Rb₂CuCl₂Br₂(001) [Cmce, no. 64], 10.7 Å film by HSE06 hybrid DFT -> calculated band gap 2.22 eV; vs experimental value: bulk Rb2CuCl2Br2 (Cmce): optical gap = 1.88 eV (powder, called the band gap by the source)
PbCuF₄ [C2/m, no. 12] by SevenNet-l3i5 (machine-learned potential) -> bulk modulus K 36 GPa
Hf₂TiSSe₅ [Cm, no. 8], substitutional P impurity at the Se site (site 5 of 5), 1 in 15 by rVV10 -> ΔE_sub 1.47 eV
Nb₅Si₃ [P6₃/mcm, no. 193], substitutional Mn impurity at the Si site, 1 in 12 by DFT (PBEsol) -> ΔE_sub 2.06 eV
SrMg2Rh2 [P4/mbm], neutral Sr-on-Mg antisite, 30-atom cell by HSE06 hybrid DFT -> density of states within about 0.4 eV of the Fermi energy 0.242 states/eV per atom
La2NiO4 [Cmce], Ba substituting for La, 25% Ba by r²SCAN+rVV10 -> total spin magnetic moment of the cell 3 μ_B, highest spin moment of any atom 1.476 μ_B
VPd₃(111) [Pm3̄m, no. 221], 8.9 Å film by r²SCAN+rVV10 -> density of states within about 0.2 eV of the Fermi energy 0.865 states/eV per atom, spin polarization ratio near the Fermi energy 44.87 %, highest spin moment of any atom 2.079 μ_B
Ti₄C₃O(112̄0) [R3̄m, no. 166], 7.6 Å film by DFT (PBEsol) -> work function 3.55 eV